Computed values

r2SCAN meta-GGA predicts that PuEuF6 in Fm-3m has a mean atomic volume of 23.4 Å³ per atom. When Os4Sc11 (Fm-3m) is measured, the volume is 19.80 Å³/atom (diffraction). r2SCAN meta-GGA predicts that Os4Sc11 in Fm-3m has a mean atomic volume of 19.8 Å³ per atom.